Simulation summary

## AlFe₂HfSb in P4mm
DFT-PBE results
volume per atom: 17.0 A^3/atom

## MgGaInO₄ in R3m
DFT-PBEsol results
a-axis length: 3.345 Å
cell length c: 25.30 Å
theoretical density: 5.542 g/cm³
mean nearest-neighbour (NN) spacing: 1.988 Å
shortest In–X distance (X in the first shell): 2.191 Å
longest In–neighbour distance in the first coordination sphere: 2.215 Å

## WSSe in Cm, +3% uniaxial strain along [010], other dimensions held
GLLB-SC results
average electron effective mass: 0.49 m₀

## Cu₄PtLu in F-43m
PET-OMat-S (machine-learned potential) results
G_H: 46.96 GPa
Hill Young's modulus E_H: 126.3 GPa
single-crystal elastic constant C11: 195.6 GPa
single-crystal elastic constant C12: 105.5 GPa
single-crystal elastic constant C44: 48.25 GPa

## CuMg₂O₃ in Immm
SevenNet-l3i5 (machine-learned potential) results
remark: without LO-TO splitting
highest-frequency Γ mode without LO–TO splitting: 467 cm^-1

## SnWO5 in Pm
DFT-PBE results
lowest ω_opt(Γ) (< 0 if imaginary): -115.9 cm^-1

## PtTiSe₂Te₂ in P-3m1, at 3 GPa
WC results
magnetic moment per atom: 0.05 μ_B/atom

## CsRbSr2I6 in P4/mmm, at 2 GPa
DFT-PBEsol results
volume per atom: 45.7 A^3/atom

## Zn₃STe₂ in Cm, +1.5% biaxial strain in the (010) plane
PET-OMat-S (machine-learned potential) results
volume per atom: 26.8 A^3/atom

## tetragonal BaTiO3 in P4mm, at 4 GPa
DFT-PBEsol results
ΔV/V_0: -2.780 %

## MgLiSb in P4/nmm
DFT-r2SCAN results
single-crystal elastic constant C33: 75.52 GPa
single-crystal elastic constant C44: 36.49 GPa

## VCr₃TaN₅ in Cm, +1.2% uniaxial strain along [010]
SCAN results
volume per atom: 8.8 A^3/atom

## sphalerite-type cadmium telluride, -0.5% uniaxial strain along [001]
DFT-PBE results
remark: without LO-TO splitting
highest-frequency Γ mode without LO–TO splitting: 146 cm^-1
experimental value: unstrained CdTe (F-43m): highest zone-centre phonon = 141 cm⁻¹ (Raman scattering)

## AlInPSb in R3m
PBE+D3(BJ) results
theoretical lowest direct band-gap energy E_dir: 0.204 eV

## B-phase vanadium dioxide
DFT (LDA) results
D(E) averaged from about 0.4 eV below to about 0.4 eV above E_F: 0.501 states/eV per atom
spin polarisation near the Fermi level: 63.28 %
max. atomic spin moment m_s: 0.771 μB

## CrZrNbN₃ in I4mm, -0.5% biaxial strain in the (001) plane
DFT-PBE results
D(E) averaged from about 0.4 eV below to about 0.4 eV above E_F: 0.405 states/eV per atom
E_strain: 0.903 meV atom⁻¹
average in-plane normal stress (+ tensile, − compressive): -2.687 GPa